Simulation summary

formula, symmetry, case, observed, method, remark, result
MoWS3Se, #6, -, -, HSE06, -, calculated smallest direct gap 1.908 eV
GaIn3Te2Se2, #5, "(100) surface plane, 12.2 Å film", -, HSE06, "doubtful: the cells may differ in a second way, such as a distortion that only some of them made, so their differences needn't come from the stated change", E_vac − E_CBM 4.4 eV
HfSTe, #156, "sheet, 1 layer", -, PBE+D3(BJ), -, mean NN distance 2.655 Å; distance between the outermost atomic planes 3.225 Å; a-axis lattice constant 3.759 Å
W4Nb, #69, "(010) surface plane, 4.5 Å film", -, PBEsol, -, electron work function 4.7 eV
InGaYN3, #9, -, -, PET-MAD-S 1.6+D3(BJ) (machine-learned potential), -, compression modulus 144 GPa
Mo2WC3, #187, "tungsten-site chromium (CrW), 1 in 4", -, MACE-MPA-0 (machine-learned potential), -, ΔE_sub 0.6 eV
Zn3CdSe3Te, #25, -, -, PBE+D3, -, calculated max. energy gap near EF 0.675 eV; calculated electronic gap between occupied and empty levels 0.675 eV
InGa4Sb5, Cm, -, -, PBEsol, -, mass density 5.580 g/cm³; mean NN distance 2.659 Å; avg. distance from Ga to its 4 NNs 2.666 Å
Pb3ZrTi2O9, P4mm, "F substituting for O (site 6 of 6), 1 in 18", -, LDA, doubtful: it includes the strain energy of another functional's geometry, ΔE_sub -0.7 eV
rock-salt RbBr, -, "(110) surface plane, 9.7 Å film", "bulk RbBr (rock salt, Fm-3m): band gap = 7.2 eV (mostly low-temperature values)", PBEsol, -, calculated band-gap energy 3.8 eV
GeSc2Te2S2, #119, -, -, LDA, -, cell volume per atom 23 Å³ per atom
orthorhombic ZnGeN2, Pna21, "(100) surface, 13.5 Å film", bulk ZnGeN2 (Pna21): band gap = 3.4 eV (photoluminescence), HSE06@PBE, -, calculated band-gap energy 2.4 eV
SnPbTe2, #166, "neutral tellurium-on-lead antisite (TePb), 28-atom cell, from the pure elements", -, LDA, doubtful, energy of formation 1.2 eV
fluorite CdF2, #225, "(110) surface plane, 9.7 Å film", "CdF2 (fluorite, Fm-3m): electron affinity = 4 eV (single crystal, photoemission yield)", HSE06@PBE, -, E_vac − E_CBM 4.3 eV
ReMoSe4, #8, -, -, PBE+D3(BJ), -, cell volume per atom 19 Å³ per atom
Sn3TeSe5, -, sheet, -, r2SCAN, doubtful, valence band maximum below the vacuum level 6.0 eV
BiNa, -, "(110) film, about 12 Å thick ({100} on the underlying cubic axes), with Li for the outermost Na", -, LDA, doubtful, density of states within about 0.2 eV of the Fermi energy 0.612 states/eV per atom
NaO, #189, "neutral sodium vacancy (VNa) (site 1 of 2), 36-atom cell, Na-rich", -, PET-OMat-S (machine-learned potential), -, energy of formation 2.3 eV
In2PAs, R3m, "(11-20) surface, 4.2 Å film", -, PBEsol, -, mean NN distance 2.526 Å; geometric slab thickness excluding atomic radii 2.814 Å; minimum distance between any two atoms 2.483 Å
hexagonal CrSi2, -, "(0001) surface plane, 6.3 Å film", -, r2SCAN, -, mean NN distance 2.401 Å; geometric slab thickness excluding atomic radii 4.293 Å; minimum distance between any two atoms 2.331 Å
GaBAsSb, #160, -, -, HSE06@PBE, -, calculated smallest direct gap 1.480 eV
wurtzite CdO, #186, "(11-20) surface plane, 3.6 Å film", CdO (Fm-3m): optical gap = 2.3 eV (undoped), HSE03, -, calculated band-gap energy 2.3 eV
TiPtSi2, Pmn21, -, -, PET-OMat-S (machine-learned potential), -, cell volume per atom 16 Å³ per atom
CaF2, #26, "(010) surface plane, 4.2 Å film", CaF2 (Fm-3m): surface energy = 0.45 J/m² (298 K), PBE, -, surface formation energy 0.5 J/m²
alpha-cristobalite SiO2, P41212, "(001) surface, 5.3 Å film", "bulk SiO2 (P42/mnm): optical gap = 8.75 eV (single crystal, 290 K, optical absorption threshold)", PW91, -, calculated smallest direct gap 3.394 eV
FePt, R-3m, -, "FePt (L1_0, P4/mmm): saturation moment per atom = 1.7 μB (approximate value, magnetometry)", revPBE, -, net magnetic moment μ 1.6 μ_B/atom
Zn2CdMgS4, #6, "neutral magnesium-on-zinc antisite (MgZn) (site 1 of 2), 32-atom cell", -, PBE, -, mean outward NN displacement Δr around the defect 0.073 Å; maximum atomic displacement in the host lattice 0.081 Å
wakefieldite (VYO4), -, "(100) surface plane, 10.7 Å film", -, optB86b-vdW, doubtful: it includes the strain energy of another functional's geometry, surface formation energy 0.7 J/m²
Al2PCl2Br, #10, "aluminum-site zirconium (ZrAl) (next to 2 Br, 1 Cl and 1 P), 1 in 8", -, PBE+D3(BJ), -, cell spin magnetic moment 1 Bohr magnetons; maximum local spin moment 0.388 Bohr magnetons
Co2Hf, #227, "neutral cobalt-on-hafnium antisite (CoHf), 24-atom cell", -, PBEsol, doubtful, density of states within about 0.4 eV of the Fermi energy 1.350 states/eV per atom; cell spin magnetic moment 9.925 Bohr magnetons
Al3TiO6, #146, "neutral aluminum vacancy (VAl) (site 3 of 3), 40-atom cell, from the pure elements", -, SevenNet-0 (machine-learned potential), -, energy of formation 0.3 eV
CuPt-ordered GaInAs2, -, "(11-20) surface plane, 6.2 Å film", -, PBEsol, -, valence band maximum below the vacuum level 5.0 eV